First-principles data

Calculations on Ni6ZrSi6 (P6/mmm) (+1.5% uniaxial strain along [0001]) with revTPSS yield a N(E) within ~0.4 eV of EF of 0.585 states/eV per atom.
Calculations on LiZnP (F-43m) (+1% uniaxial strain along [001]) with LDA yield an average volume per atom of 14.9 A^3/atom. Measurements on unstrained LiZnP (F-43m) find a volume of 16.08 Å³/atom (diffraction).
Calculations on NiRh (R-3m) with rVV10 yield an average volume per atom of 13.1 A^3/atom.
With PBEsol, we obtain for NbLaN2Br2 (Pmm2) (remark: doubtful: it includes the strain energy of another functional's geometry) an E_form of -1.42 eV atom⁻¹.
Calculations on In3PAs2 (P3m1) (+3% biaxial strain in the (0001) plane, other dimensions held) with SevenNet-l3i5 (machine-learned potential) yield a strain-induced change in total energy of 17.86 meV atom⁻¹ and an average of the two in-plane principal stresses (tension taken as positive) of 3.120 GPa.
With r2SCAN, we obtain for a sheet of MoReS4 a vacuum work function of 4.63 eV.
Calculations on Y2Sc4InN7 (Cm) (-0.75% uniaxial strain along [100]) with LDA yield a me* of 0.33 m0.
Calculations on SbFeO3 (R3c) (+0.75% shear strain between [11-20] and [0001]) with PET-OMat-S (machine-learned potential) yield a strain-induced change in total energy of 0.048 meV atom⁻¹ and a shear stress σs of 0.120 GPa.
Calculations on BaPbTi2O6 (Pmm2) with SevenNet-0 (machine-learned potential) yield an average volume per atom of 13.2 A^3/atom.
Calculations on Hf2ZrBa3O9 (P4/mmm) (+1% biaxial strain in the (001) plane) with PBE (remark: doubtful) yield a hole eff. mass (directional harmonic avg.) of 1.213 m0.
With PBE, we obtain for PbSi4C5 (R3m) (+1.2% biaxial strain in the (0001) plane) (remark: doubtful: the gap is so narrow that the bands may be inverted) a hole eff. mass (directional harmonic avg.) of 0.629 m0.
With LDA, we obtain for InGaSe2 (P63mc) a calculated bandgap energy of 0.20 eV.
Calculations on ordered Al0.25Ga0.75Sb (P-43m) with PBE yield a lattice parameter a of 6.218 Å, a mass density of 4.996 g/cm3, an average nearest-neighbor distance of 2.692 Å, a minimum distance from Sb to its nearest neighbors of 2.692 Å and a maximum first-shell bond length around antimony of 2.694 Å.
Calculations on ordered Cd0.5Hg0.5S (R3m) with HSE06 yield a calculated direct band gap of 1.174 eV.
With PET-OMat-S (machine-learned potential), we obtain for B2 cobalt aluminide (Pm-3m) (on the lattice of CoFe) a speed of sound (longitudinal, polycrystalline) of 7.226 km/s, an isotropic aggregate VS of 4.117 km/s and a ΘD (elastic) of 604.0 K. As measured, unstrained CoAl (Pm-3m) has a Debye temperature of 630 K (calorimetric, adiabatic low-temperature calorimetry).
Calculations on ordered ZrS0.5Se0.5Te (P3m1) with PBE+D3(BJ) yield an average volume per atom of 26.2 A^3/atom.